DFT results

PET-MAD-S 1.6 (machine-learned potential) predicts that Ag2HgS3SeSn [Cm] (+1% [010] uniaxial strain) (remark: without LO-TO splitting) has a highest zone-center phonon frequency of 318 cm⁻¹.

r²SCAN predicts that Cu2GeHgSSeTe2 [Cm] (remark: without LO-TO splitting) has a highest zone-center phonon frequency of 317 cm⁻¹.

r²SCAN predicts that AgAu2Zn [P4/mmm] has a volume of 16.5 Å³ per atom.

HSE predicts that Li3NaSe4Sr2 [Cm] has a hole mass (harmonic mean over directions) of 0.577 m_e, a shear modulus (Hill average) of 23.41 GPa, a Young's modulus (Hill average) of 57.99 GPa, a highest zone-centre vibration of the computed cell of 352.1 cm⁻¹, an energy of mixing from Li2SrSe2 and Na2SrSe2 in the P-3m1 structure of 19.23 meV/atom and a Poisson's ratio (Hill average) of 0.238.

WC predicts that Al4GaN5 [R3m] has a calculated band gap of 2.83 eV.

OFR2 predicts that RhPSe [P213] has a volume of 16.3 Å³ per atom.

r2SCAN-L predicts that HfNTi2 [Cmmm] has a density of states within about 0.2 eV of the Fermi level of 0.451 states/eV per atom and a mean Fermi velocity of 3.529 10⁵ m/s.

GGA-PBEsol predicts that C4HfSi3 [P-4m2] (remark: doubtful) has a mean electronic relative permittivity of 9.727 and a long-wavelength refractive index (mean over directions) of 3.119.

HSE06+BSE predicts that CaMgO2 [R-3m] has a refractive index at 589 nm with excitons of 1.968.

r²SCAN predicts that Al3Ge2Mg3Pd [P-62m] has a density of states within about 0.2 eV of the Fermi level of 0.181 states/eV per atom.

rev-vdW-DF2 predicts that P2Se [P2_1/m] (remark: without LO-TO splitting) has a highest zone-center phonon frequency of 442 cm⁻¹.

PET-OMat-S (machine-learned potential) predicts that GaInO3 II ((11-20) biaxial strain, ε = +0.8%) has an energy relative to the unstrained cell of 1.220 meV/atom and a mean in-plane stress, positive in tension of 2.020 GPa.

r²SCAN predicts that Ti2CuHg [P4/mmm] has a lattice constant a of 2.800 Å, a lattice constant c of 4.107 Å, a density of 9.279 g/cm³, a mean distance to the nearest neighbour of 2.800 Å, a mean distance from Hg to its 12 nearest neighbours of 2.835 Å and a mean distance from Cu to its 12 nearest neighbours of 2.835 Å.

r²SCAN gives Ni2InSn [P4/mmm] a resistivity from phonons at 300 K (in the basal plane) of 22.43 μΩ cm, a resistivity from phonons at 300 K (along c) of 21.77 μΩ cm, an electron-phonon coupling constant λ of 0.655 and an electrons' mean free path at 300 K of 6.122 nm.

GGA-PBEsol gives ZrTi2CuN [P4/mmm] a volume of 14.3 Å³ per atom.

AM05 gives Al3InSb4 [I4/mmm] a density of states within about 0.2 eV of the Fermi level of 0.545 states/eV per atom.

GGA-PBEsol predicts that InLu2O6Sn3 [C2/m] ((010) biaxial strain, ε = -3%) (remark: without LO-TO splitting) has a highest zone-center phonon frequency of 582 cm⁻¹.

r²SCAN predicts that BaCuGa [P4/nmm] (remark: doubtful: it relaxed to a cell whose proportions differ from the given one's by over 8%) has a formation energy of -0.27 eV per atom.

HSE predicts that C4Eu3Fe4La [I4mm] (remark: doubtful: the cell isn't fully relaxed) has a formation energy of 0.30 eV per atom.

HSEsol gives barium hexafluorotitanate [Fm-3m] a bulk modulus of 47 GPa.

GGA-PBEsol gives WCo3In2 [P4/mmm] an elastic constant C33 of 236.1 GPa, an elastic constant C44 of 105.0 GPa, a Poisson's ratio (Hill average) of 0.315, a longitudinal speed of sound in a polycrystal of 4.922 km/s, a transverse speed of sound in a polycrystal of 2.558 km/s and an elastic Debye temperature of 354.5 K.

HSE predicts that BGaInSb3 [Cc] has a formation energy of 0.04 eV per atom.

r2SCAN+SOC gives Ga5IrTi [P4/mmm] a formation energy of -0.40 eV per atom.

BEEF-vdW gives silicon carbide [Cmmm] (under 6 GPa pressure) (remark: doubtful: the k-mesh, or the interpolation on it, may be too coarse; without LO-TO splitting) a highest zone-center phonon frequency of 1442 cm⁻¹. Experimentally, SiC (3-layer polytype, F-43m) at ambient pressure has a highest zone-centre phonon of 795 cm⁻¹ (Raman).